Computed values

According to PBE+D3(BJ), a neutral vacant Te site (VTe) (site 4 of 5) in BiSb3SeTe5 (Cm) (30-site supercell) has a mean outward NN displacement Δr around the defect of -0.154 Å and a largest displacement of a host atom of 0.256 Å.
At the DFT (PBEsol) level, a Ba-on-Na substitution (BaNa) in rock-salt NaF (Fm-3m) (on 1 of 16 sublattice sites) shows a lattice constant a of 4.792 Å, a mean dopant-site bond length (CN = 6) of 2.525 Å and a relative change in mean atomic volume of 10.68 %.
At the hybrid DFT (HSE06) level, a sheet of AsGaSe2Te (Cm) (1-layer slab) shows a calculated direct band gap of 0.330 eV.
According to WC, a Ga2NP(11-20) slab (P3m1) (d_slab = 5.3 Å) has a calculated Eg of 1.0 eV.
According to DFT (PBE), the (11-20) surface of delafossite PdCoO2 (R-3m) (4.2 Å film) has a WF of 4.5 eV. Measurements on PdCoO2 (R-3m) find a work function of 7.8 eV (single crystal, (0001) face, scanning tunnelling microscopy).
According to MACE-MPA-0 (machine-learned potential), a CsCl-type MgPd(110) slab (Pm-3m) (d_slab = 6.8 Å) has a surface energy σ of 1.1 J m⁻².
At the DFT (r2SCAN) level, a B-on-N substitution (BN) in Ti2HfCN2 (I4/mmm) (on 1 of 10 sublattice sites) shows a density of states N(E) averaged over approximately EF ± 0.4 eV of 0.314 states/eV per atom.
According to DFT (PBEsol), an IrCo5(010) slab (Cmmm) (d_slab = 21.0 Å) has a magnetization M of 1.4 Bohr magnetons per atom.
At the DFT (PBE) level, the (11-20) surface of SnSiGe2 (R3m) (6.2 Å film, hydrogen-capped) shows a conduction band minimum below the vacuum level of 3.4 eV.
At the hybrid DFT (HSE06) level, a sheet of Bi3SbTe6 shows an IP of 5.6 eV.
According to DFT (PBEsol), the (001) surface of ZrNbP (Pnma) (12.4 Å film) has a density of states N(E) averaged over approximately EF ± 0.2 eV of 0.540 states/eV per atom.
According to r2SCANh, a Ti-on-In substitution (TiIn) (next to 4 As) in In2GaPAs2 (Imm2) (on 1 of 10 sublattice sites) has a maximum local spin moment of 0.045 Bohr magnetons.